DFT results

Formula; Space group; measured; Functional; Result
rhombohedral NiBO3; R-3c; -; r²SCAN+U; "nearest neighbours (B–O) 1.37 Å; nearest neighbours (Ni–O) 1.98 Å"
orthorhombic V3Cr13; Amm2; -; r2SCAN meta-GGA; states at the Fermi level 0.55 per eV per atom
monoclinic Sr6Si2O; P21/c; -; r2SCAN meta-GGA; "elastic constant (C44) 27.7 GPa; elastic constant (C55) 22.8 GPa; elastic constant (C66) 21.9 GPa; elastic constant (C15) -0.3 GPa; elastic constant (C25) -1.2 GPa; elastic constant (C35) 1.0 GPa"
orthorhombic Mg2ScO2(BO3); Pbam; -; r2SCAN meta-GGA; "gap slope with pressure 13.5 meV/GPa; calculated gap slope with log volume -2.12 eV; calculated least direct gap slope with log volume -2.09 eV; hydrostatic bulk modulus 157 GPa"
rhombohedral YNiCuAl; R3m; -; r2SCAN meta-GGA; "nearest neighbours (Ni–Al) 2.44 Å; nearest neighbours (Cu–Al) 2.49 Å; nearest neighbours (Y–Ni) 2.73 Å"
monoclinic MnNbTe5; P21/m; -; r²SCAN+rVV10; calculated band gap 0.00 eV
chalcopyrite CdGeP2; I-42d; band gap 1.8 eV; r²SCAN + SOC; r2SCAN gap with the coupling 1.25 eV
tetragonal LaNiRhSnSb; P4/nmm; -; r2SCAN meta-GGA; "electrons per atom (filled shells, Rh 4d) 8.4; band centre from the Fermi level (filled shells, Rh 4d) -2.46 eV; electrons per atom (filled shells, Sn 5s) 1.3; band centre from the Fermi level (filled shells, Sn 5s) -7.94 eV; electrons per atom (filled shells, Sn 5p) 2.7; band centre from the Fermi level (filled shells, Sn 5p) -2.93 eV"
tetragonal FeAgZn2; P4/mmm; -; r2SCAN meta-GGA; "permittivity at 633 nm (ε1) -6.8; permittivity at 633 nm (ε2) 23"
Sr2TiIrO6; C2/m; -; r2SCAN meta-GGA; "states at the Fermi level per eV per atom of its element (Sr 4d) 0.035; states at the Fermi level per eV per atom of its element (Ti 3d) 0.049; states at the Fermi level per eV per atom of its element (Ir 5d) 1.53; states at the Fermi level per eV per atom of its element (O 2p) 0.19"
rhombohedral Fe6Si; R-3m; -; r2SCAN meta-GGA; "permittivity at 633 nm (ε1) -3.1; permittivity at 633 nm (ε2) 19"
LaAg2SbSe4; Imma; -; r²SCAN+rVV10; "band centre from the valence band top (filled shells, Sb 5s) -8.62 eV; electrons per atom (filled shells, Sb 5p) 2.4; electrons per atom (filled shells, Se 4p) 4.6; band centre from the valence band top (filled shells, Se 4p) -2.91 eV"
Rb2HgFeBr6; C2/m; -; r²SCAN+U+rVV10 shifted to the HSE06 gap; "refractive index at long wavelengths 2.03; electronic permittivity 4.13; refractive index at 589 nm 2.19; birefringence at long wavelengths 0.117; birefringence at 589 nm 0.187; onset of direct absorption at 1 per μm 2.56 eV"
triclinic Li2TlMnCl8; P-1; -; r²SCAN+U; "sizes of spin moments (with spin-orbit coupling, Mn) 3.80 μB; net spin moment (with spin-orbit coupling) 4.00 μB per formula unit"
monoclinic CsGaSe3; P21/c; volume 32.34 Å³/atom (diffraction); r²SCAN+rVV10; volume 31.7 Å³/atom
tetragonal Cs2PbBr2Cl4; I4/mmm; -; r²SCAN+rVV10; "mean Bader basin volume (Cs) 37.0 Å³; mean Bader basin volume (Pb) 16.9 Å³; mean Bader basin volume (Br) 36.5 Å³; mean Bader basin volume (Cl) 32.2 Å³"